Within GFN1-xTB (tight binding), NbWMo$_{2}$S$_{8}$ [P3m1] ((0001) biaxial strain, ε = +1%) is found to have a theoretical E$_{g}$ of 0.0 eV.

Zn$_{2}$SSe [P3m1] ((0001) biaxial strain, ε = +3%) was studied in PBE, where its theoretical E$_{g}$ equals 1.3 eV.

cubic SrTiO$_{3}$ (keeping the BaTiO$_{3}$ lattice) was studied in GW (G₀W₀@PBE), where its theoretical E$_{g}$ equals 3.0 eV. In the lab, unstrained SrTiO3 (perovskite, Pm-3m) shows a band gap of 3.3 eV.

A free-standing 2D crystal of GeBi$_{2}$Te$_{4}$ was studied in PBE, where its theoretical E$_{g}$ equals 0.3 eV.